Simulation summary

MgS2 (space group Pa-3, No. 205) by vdW-DF3-opt2 => volume 18.9 Å³/atom
NiCuAl2 (space group P3m1, No. 156) by SevenNet-l3i5 (machine-learned potential) => volume 13.5 Å³/atom
ScAuO2 (space group P63/mmc, No. 194) by MACE-MPA-0 (machine-learned potential) => volume 14.2 Å³/atom
In4NAs3 (space group P3m1, No. 156) by GFN1-xTB (tight binding) => volume 24.8 Å³/atom
Zr3Ga (space group Pm-3m, No. 221) by SCAN+rVV10 => volume 20.2 Å³/atom
ZnTe (space group P6422), -2.4% biaxial strain in the (11-20) plane by BEEF-vdW => volume 26.6 Å³/atom [measured: unstrained ZnTe (F-43m): volume 28.22 Å³/atom (diffraction)]
TiMo3 (space group Immm, No. 71) by r2SCAN => volume 15.6 Å³/atom
MgTaPd6 (space group P4/mmm, No. 123) by r2SCAN => volume 15.2 Å³/atom
TiNbNi2Zn2 (space group P-3m1, No. 164) by HSEsol+SOC => volume 13.1 Å³/atom
VNi2 (space group Cmcm) by HSE06 (remark: doubtful) => volume 11.2 Å³/atom [measured: VNi2 (Immm): volume 11.57 Å³/atom (diffraction)]
ordered In0.8Ga0.2N (space group Imm2, No. 44) by r2SCAN => volume 14.7 Å³/atom
CaZrN2 (space group R-3m, No. 166), at a pressure of 1.5 GPa by r2SCAN => volume 13.2 Å³/atom
Ti2PS2 (space group C2/m, No. 12) by r2SCAN+D3(BJ) => volume 17.5 Å³/atom
ordered In0.25Al0.75As (space group P-43m, No. 215) by BLYP => volume 26.0 Å³/atom
SrCd2Bi2 (space group P-3m1, No. 164) by r2SCAN+SOC => volume 32.8 Å³/atom
ordered ThNBr0.5Cl0.5 (space group P4mm, No. 99) by PET-MAD-S 1.6 (machine-learned potential) => volume 20.6 Å³/atom
rutile-type IrO2, [100] axis strained uniaxially by -2% by HSE06 => volume 10.4 Å³/atom [measured: unstrained IrO2 (P42/mnm): volume 10.68 Å³/atom (diffraction)]
ordered Rb0.5K0.5AuC2 (space group P-4m2, No. 115) by TPSS => volume 27.7 Å³/atom
rock-salt SnAs (space group Fm-3m, No. 225) by LDA => volume 22.8 Å³/atom
cristobalite-type PNO (space group I212121, No. 24), [100] axis strained uniaxially by +0.8% by PET-OMat-S (machine-learned potential) => volume 13.1 Å³/atom
BaRh2GeAs (space group Fmm2) by PBEsol => volume 20.8 Å³/atom
Hf2TaNbGe2 (space group Immm) by r2SCAN => volume 18.2 Å³/atom
K2ZnZrS4 (space group P2/m, No. 10) by PET-MAD-S 1.6 (machine-learned potential) => volume 22.7 Å³/atom
Mg3N2 (space group P63/mmc), -0.75% biaxial strain in the (0001) plane by HSE12 => volume 12.2 Å³/atom